Computed values

BaBrF<sub>5</sub>Sn<sub>2</sub> in No. 99 | DFT-r2SCAN | volume 18 Å³ per atom
CsCl-type CaPd | DFT-PBEsol | product of λ and the phonons' mean square energy 28 meV² | logarithmic mean energy of the phonons that couple 8.9 meV
HfTiO4 in P21/c | DFT-r2SCAN | bulk modulus 175 GPa; vs measured: HfTiO4 (columbite-type (alpha-PbO2), disordered cations, Pbcn): bulk modulus = 147 GPa (ceramic, 300 K, high-pressure x-ray diffraction)
ZnAlSbTe in R3m | DFT-r2SCAN | calculated least direct gap 1.62 eV
Hf<sub>3</sub>PdPt<sub>2</sub>Sn<sub>3</sub> in No. 156 | r²SCAN+rVV10 | formation energy -1.0 eV per atom
Ga<sub>2</sub>MoTiZr<sub>2</sub> in No. 71 | a learned potential, harmonic, on a structure that the potential relaxed and DFT didn't | lowest optical phonon at Γ (negative if imaginary) by a learned potential 102 cm⁻¹ | highest phonon at Γ without the LO shift by a learned potential 308 cm⁻¹ | lowest phonon among the waves that double the cell (negative if imaginary) by a learned potential 58 cm⁻¹ | most imaginary phonon (negative, or 0 if there is none) by a learned potential 0 cm⁻¹ | top of the phonon spectrum by a learned potential 308 cm⁻¹ | mean phonon frequency by a learned potential 180 cm⁻¹
IIrTe in No. 164 | r²SCAN+rVV10 | density 9.05 g/cm³ | cohesive energy 4.06 eV/atom
Br<sub>2</sub>Cu<sub>2</sub>O<sub>4</sub>Sr<sub>3</sub> in No. 139 | rev-vdW-DF2 | density 5.35 g/cm³ | energy above competing phases -4 meV/atom | states at Fermi level 0.14 per eV per atom
Al<sub>3</sub>BaGe in No. 107 | DFT-r2SCAN | share of sunlight that a flat surface absorbs 42 % | plasmonic quality −ε1/ε2 at 532 nm 0.00 | reflectance at 532 nm 57 % | transmittance of daylight through a film 10 nm thick 17 % | contrast of the reflectance between polarisations at 532 nm 1 points
CdF<sub>6</sub>Hg<sub>2</sub>Sn in No. 58 | DFT-r2SCAN | density 6.94 g/cm³ | energy above competing phases 83 meV/atom | cohesive energy 3.09 eV/atom
ReAsSe in Pmn21 | r²SCAN+rVV10 | density 10.64 g/cm³ | energy above competing phases 96 meV/atom | cohesive energy 4.78 eV/atom | states at Fermi level 0.03 per eV per atom
B<sub>2</sub>BeCe<sub>3</sub>Li<sub>3</sub> in No. 189 | DFT-r2SCAN | phonon-limited resistivity at 300 K 247 μΩ cm
AgCu<sub>2</sub>Te<sub>4</sub>V in No. 111 | DFT-HSE06 | calculated band gap 1.1 eV
BeClI in No. 65, gap: HSE06 | the Bethe-Salpeter equation (on r²SCAN's bands) | binding energy of the lowest singlet exciton by the Bethe-Salpeter equation 0.594 eV | separation of the lowest singlet from the first that isn't dark 58 meV
Ge<sub>3</sub>ScY<sub>4</sub> in No. 162 | DFT-PBE | lowest plasma frequency of any direction 1.54 eV | highest plasma frequency of any direction 1.74 eV | root-mean-square Fermi velocity 2.02 10⁵ m/s | resistivity times mean free path 41.6 10⁻¹⁶ Ω m² | resistivity times mean free path, along the best axis 32.5 10⁻¹⁶ Ω m² | resistivity times mean free path, along the worst axis 48.4 10⁻¹⁶ Ω m²
HgScZr in No. 107 | DFT-PBEsol | phonon-limited resistivity at 300 K along the best direction 31.13 μΩ cm | ratio of the highest to the lowest resistivity by direction 1.80 | phonon-limited resistivity at 77 K by Ziman's formula 6.40 μΩ cm | rise of the phonon-limited resistivity with temperature at 300 K 0.36 % per K | Drude lifetime of the electrons at 300 K 14.0 fs | plasma energy in PBEsol 3.10 eV
SrSc2Po4 in P2/c | r²SCAN+rVV10 | formation energy -1.3 eV per atom
palmierite-type strontium orthovanadate | DFT-HSE06 | calculated band gap 5.3 eV; vs measured: optical gap = 3.85 eV (rhombohedral, fundamental absorption boundary, optical absorption)
vacancy-ordered double perovskite cesium hafnium bromide in No. 225 | r²SCAN+rVV10, averaged at 300 K | mean hole mass 1.67 mₑ
D019 ZrNi3 in P63/mmc | DFT-r2SCAN | phonon-limited resistivity at 300 K along the best direction in r2SCAN 16.06 μΩ cm | ratio of the highest to the lowest resistivity by direction in r2SCAN 1.64 | phonon-limited resistivity at 77 K by Ziman's formula in r2SCAN 2.74 μΩ cm | rise of the phonon-limited resistivity with temperature at 300 K in r2SCAN 0.375 % per K | Drude lifetime of the electrons at 300 K 39.2 fs | plasma energy in r2SCAN 2.40 eV
palladium ditelluride in No. 164 | rev-vdW-DF2 | magnetic moment 0.0 μB per atom
IrMgSb in No. 216 | DFT-r2SCAN | least plasma energy over polarisations 6.51 eV | share of sunlight that a flat surface absorbs 35 % | plasmonic quality −ε1/ε2 at 633 nm 0.23 | reflectance at 633 nm 45 % | transmittance of daylight through a film 10 nm thick 39 % | contrast of the reflectance between polarisations at 633 nm 0 points
I<sub>3</sub>KY in No. 182 | DFT-r2SCAN | volume 46 Å³ per atom
SrBe3O4 in P-62c | DFT-r2SCAN | density-of-states mass of the electrons 0.51 mₑ | electron mass in the lightest direction 0.48 mₑ | electron mass in the heaviest direction 0.61 mₑ | electrons' distance to the next band at their edge 0.67 eV | density-of-states mass of the holes 3.30 mₑ | hole mass in the lightest direction 1.14 mₑ